Computed values

According to GW (G₀W₀@PBE), TiSnS4 (P3m1) (+2% biaxial strain in the (0001) plane, other dimensions held) has a computed smallest valence-to-conduction band gap at the same k-point of 1.569 eV.
According to DFT (PBEsol), TiTaGe2Si2 (F222) (-0.75% uniaxial strain along [100]) has an electronic density of states near the Fermi level (within about 0.2 eV) of 0.285 states/eV per atom, a strain energy of 0.903 meV/atom and a σ (uniaxial, tension positive) of -2.423 GPa.
At the PET-OMat-S (machine-learned potential) level, HgCdS2 (P3m1) (on the lattice of HgZnS2) shows an elastic stiffness constant C44 of 8.22 GPa.
At the DFT (PBE) level, WVO4 (Pmn21) shows an E_f of -2.15 eV/atom.
According to PBE0, Cd2PI (R3m) ((0001) in-plane biaxial strain of -1.5%) has a computed smallest valence-to-conduction band gap at the same k-point of 1.443 eV.
According to PBE+D3(BJ), CdI2-type SnSe2 ((0001) in-plane biaxial strain of +3%) has a minimum optical phonon frequency ω_min at the Γ point (imaginary modes negative) of 129.1 cm⁻¹.
According to DFT (PBEsol), Pt2Ge (Pnma) has a volume per atom of 15.3 Å^3/atom.
According to PET-MAD-S 1.6 (machine-learned potential), alpha-GeTe (R3m) (uniaxially strained by +0.5% along [11-20]) has a volume per atom of 27.9 Å^3/atom. Measurements on unstrained GeTe (Fm-3m) find a volume of 27.27 Å³/atom (diffraction).
According to DFT-LDA, Sn2S3Se (Pm) ((100) in-plane biaxial strain of +1%) has a computed smallest valence-to-conduction band gap at the same k-point of 1.042 eV.
At the MACE-MPA-0 (machine-learned potential) level, Zr2Ni2ZnGe (Amm2) (-2% uniaxial strain along [010]) shows a volume per atom of 15.2 Å^3/atom.
At the DFT (PBEsol) level, SiO2 (C2) (uniaxially strained by -1% along [010]) shows a volume per atom of 17.1 Å^3/atom. Experiment gives unstrained SiO2 (P3221) a volume of 12.55 Å³/atom (diffraction).
According to RPBE, Mg2TiGeO6 (R3) (+2.4% biaxial strain in the (0001) plane) has a mh* (harmonic average over directions) of 1.222 m₀, a strain energy of 13.53 meV/atom and an average in-plane stress (σxx + σyy)/2 (tensile > 0) of 8.288 GPa.
At the DFT (PBEsol) level, GeSb (Pm-3m) shows a volume per atom of 22.0 Å^3/atom.
According to DFT-LDA, Ti2PtCu (P4mm) has an E_f of -0.50 eV/atom.
At the PET-OMAD-S (machine-learned potential) level, rock salt RbBr shows a volume per atom of 40.1 Å^3/atom. Experimentally, it has a volume of 40.65 Å³/atom (diffraction).
According to DFT (PBE), Ca2CdGe (Fmmm) has an electronic density of states near the Fermi level (within about 0.4 eV) of 0.396 states/eV per atom.
At the PET-OMat-S+D3(BJ) (machine-learned potential) level, HfSn3Se8 (P-3m1) ((0001) in-plane biaxial strain of -1.2%) shows a volume per atom of 25.1 Å^3/atom.
At the DFT (PBEsol) level, LaZn (Pm-3m) shows a volume per atom of 25.1 Å^3/atom. As measured, it has a volume of 26.37 Å³/atom (diffraction).
According to GFN1-xTB (tight binding), rutile (TiO2) has a volume per atom of 9.3 Å^3/atom. Experiment gives TiO2 (P42/mnm) a volume of 10.39 Å³/atom (diffraction).
At the revPBE level, WZ GaAs (uniaxially strained by -1.5% along [11-20]) (remark: without LO-TO splitting) shows a highest-frequency Γ mode without LO–TO splitting of 253 cm⁻¹. Experiment gives GaAs (P63mc) a highest zone-centre phonon of 267 cm⁻¹ (nanostructure, Raman scattering at room temperature).
At the LDA (VWN) level, Co2NiSi3 (P-3m1) (using the Co2NiAl3 cell parameters) shows an electronic density of states near the Fermi level (within about 0.2 eV) of 0.561 states/eV per atom.
According to rSCAN, ZrTaNb4N6 (P3m1) has an electronic density of states near the Fermi level (within about 0.4 eV) of 0.439 states/eV per atom.
At the rev-vdW-DF2 level, SnMoS2Se2 (P-6m2) ((0001) in-plane biaxial strain of +2%) shows a lattice constant a of 3.530 Å, a unit cell dimension c of 12.23 Å, a mass per unit volume of 5.497 g cm⁻³, an average nearest-neighbour interatomic distance of 2.602 Å, a minimum first-shell distance around Sn of 2.611 Å and a distance from tin to the furthest atom in its first coordination sphere of 2.611 Å.
According to DFT-LDA, PbCdS2 (Cm) has an electronic density of states near the Fermi level (within about 0.2 eV) of 0.081 states/eV per atom.
According to DFT (PBEsol), SrSi6N8 (Imm2) (uniaxially strained by -3% along [001]) has a volume per atom of 11.6 Å^3/atom. Measurements on unstrained SrSi6N8 (Imm2) find a volume of 11.64 Å³/atom (diffraction).
At the DFT (PBE) level, a 2D sheet of InSbTe3 (biaxially strained in plane by +2%) (remark: doubtful) shows an E_vac − E_VBM of 4.99 eV.
According to DFT (PBEsol), ScNbSi4 (I4/mmm) has an E_f of -0.25 eV/atom.
According to DFT (PBE), Cs3Rb (Fm-3m) ((111) in-plane biaxial strain of +2%) has a volume per atom of 111.9 Å^3/atom.
According to MACE-MPA-0 (machine-learned potential), Li3Hg (Pm-3m) has a bulk modulus of 27 GPa.
According to HSE06 hybrid DFT, TiSi2C3 (P3m1) has a computed smallest valence-to-conduction band gap at the same k-point of 1.888 eV.
At the HSEsol level, a sheet of Sn4S5Se3 (-0.5% uniaxial strain in its plane, at right angles to a shortest lattice vector) shows a computed band gap Eg of 1.71 eV.
At the r2SCAN meta-GGA level, TaNbW2O8 (Pm) (uniaxially strained by +2% along [001]) shows a lattice constant a of 4.893 Å, a cell length b of 2.762 Å, a unit cell dimension c of 10.14 Å, a mass per unit volume of 9.326 g cm⁻³, an average nearest-neighbour interatomic distance of 1.985 Å and a minimum first-shell distance around Nb of 2.019 Å.